β-ferrous sulfate, +1% strain applied along the [001] axis
functional: MACE-MPA-0 (machine-learned potential)
atomic volume: 12.6 Å³ per atom
measured: unstrained FeSO4 (Pnma): volume = 11.81 Å³/atom (293 K, diffraction)

NaSr2SiBr (P4mm), in the NaSr2SiI lattice
functional: r2SCAN+D3(BJ)
density of states within about 0.2 eV of the Fermi energy: 0.125 states/eV per atom

barium hafnium sulfide (I4/mcm)
functional: PBEsol
theoretical smallest direct gap: 1.218 eV

ordered Na0.5Li0.5NbO3 (R3), ε_biax = +1% in the (0001) plane
functional: PBEsol
electron effective mass: 1.17 m₀

niobium platinum selenide (NbPt2Se6) (C2/m)
functional: PBE
density of states within about 0.2 eV of the Fermi energy: 0.610 states/eV per atom

ordered ZnS0.25Se0.25Te0.5 (P3m1)
functional: Stillinger-Weber (force field)
remark: without LO-TO splitting
highest Γ-point phonon frequency: 413 cm^-1

Hf2TiVO8 (Cm), +2% biaxial strain in the (100) plane
functional: PBEsol
atomic volume: 13.2 Å³ per atom

clausthalite (lead selenide), ε_biax = +0.8% in the (001) plane
functional: PW91
atomic volume: 30.3 Å³ per atom
measured: unstrained PbSe (Fm-3m): volume = 28.67 Å³/atom (298 K, diffraction)

GeSiO4 (P21), -0.75% biaxial strain in the (001) plane
functional: PBE
electron effective mass: 0.59 m₀

ordered Cd0.5Hg0.5O (P4/mmm), +0.75% strain applied along the [100] axis
functional: SevenNet-l3i5 (machine-learned potential)
atomic volume: 14.4 Å³ per atom
measured: unstrained Cd0.5Hg0.5O (C2/m): volume = 15.04 Å³/atom (diffraction)

cobalt cadmium oxide (CoCd5O6) (P3m1)
functional: CHGNet 0.3.0 (machine-learned potential)
compression modulus: 90 GPa

strontium titanium tin oxide (Sr2TiSnO6) (I4/m), ε_biax = +1% in the (001) plane
functional: PBEsol
strain energy: 2.035 meV atom⁻¹
average of the two in-plane principal stresses (tension taken as positive): 2.837 GPa

strontium silver indium oxide (Sr2AgInO4) (P4/mmm)
functional: PBE
electron effective mass: 0.30 m₀

gallium indium oxide (GaInO3) (R3c), ε_biax = +3% in the (0001) plane
functional: PBE
electron effective mass: 0.14 m₀

indium arsenide
functional: PBE0
theoretical smallest direct gap: 0.839 eV
measured: band gap = 0.36 eV (cubic, 300 K)

marcasite-type ruthenium diarsenide (Pnnm)
functional: PBE
atomic volume: 17.2 Å³ per atom
measured: volume = 16.61 Å³/atom (diffraction)

GaInAsSb (P3m1), +1.5% biaxial strain in the (0001) plane, other dimensions held
functional: r2SCAN
strain energy: 5.108 meV atom⁻¹
average of the two in-plane principal stresses (tension taken as positive): 1.836 GPa

ordered Mg0.5Zn0.5O (Pmmn), ε_biax = +2% in the (010) plane
functional: PBEsol
strain energy: 5.931 meV atom⁻¹
average of the two in-plane principal stresses (tension taken as positive): 4.973 GPa

beta′-AgZn (Pm-3m), +1.5% uniaxial strain along [110]
functional: MACE-MPA-0 (machine-learned potential)
strain energy: 0.475 meV atom⁻¹
uniaxial stress σ (positive in tension): 0.670 GPa

ordered Sn0.5Si0.5O2 (Pc), ε_biax = +2% in the (001) plane
functional: PBEsol
atomic volume: 15.6 Å³ per atom

molybdenum
functional: PET-MAD-S 1.6 (machine-learned potential)
longitudinal wave speed cL in a polycrystal: 5.547 km s⁻¹
transverse elastic wave velocity in the polycrystal: 3.182 km s⁻¹
Debye temperature from elastic constants: 419.3 K
measured: longitudinal speed of sound = 6250 m/s (bcc), transverse speed of sound = 3505 m/s, or 3.505 km/s (293 K), Debye temperature = 375 K (calorimetric, heat capacity fit)

GeS (R3m)
functional: PBEsol
atomic volume: 19.2 Å³ per atom
measured: GeS (Pnma): volume = 20.48 Å³/atom (diffraction)

NiAuSn6Bi2 (P2)
functional: PET-OMat-S (machine-learned potential)
enthalpy of formation: -0.05 eV per atom

ordered Cd0.5Hg0.5Se0.75Te0.25 (Pm)
functional: PBE
remark: doubtful: it includes the strain energy of another functional's geometry
enthalpy of formation: -0.41 eV per atom

GeSSe, sheet, -1% biaxial strain in its plane
functional: PBEsol
strain energy: 2.114 meV atom⁻¹
average in-plane stress (tensile positive): -0.934 N/m

VPBr, sheet, +2% biaxial strain in its plane
functional: PBEsol
density of states within about 0.2 eV of the Fermi energy: 0.949 states/eV per atom
maximum local spin moment: 0.074 μ_B
strain energy: 7.693 meV atom⁻¹
average in-plane stress (tensile positive): 1.973 N/m

AsSbSTe2, sheet, +1.5% biaxial strain in its plane
functional: PBE+D3(BJ)
remark: doubtful: the k-points may have missed a band edge, or a crossing of bands
theoretical energy gap: 0.84 eV

lead tin titanium oxide (Pb2SnTiO6) (P4/mmm)
functional: SevenNet-0 (machine-learned potential)
atomic volume: 13.3 Å³ per atom

potassium silver sulfide (K5AgS3) (P-62m)
functional: r2SCAN
theoretical smallest direct gap: 1.615 eV

cubic perovskite barium titanate, ε_biax = +1% in the (001) plane
functional: PBE
strain energy: 2.310 meV atom⁻¹
average of the two in-plane principal stresses (tension taken as positive): 2.882 GPa

K6NCl3 (Fm-3m)
functional: PBEsol
softest optical mode frequency at q = 0 (negative if unstable): -65.17 cm^-1

TaN (P63mc), on the lattice of WN
functional: HSE06
remark: doubtful: the gap is so narrow that the bands may be crossed or inverted
theoretical smallest direct gap: 0.149 eV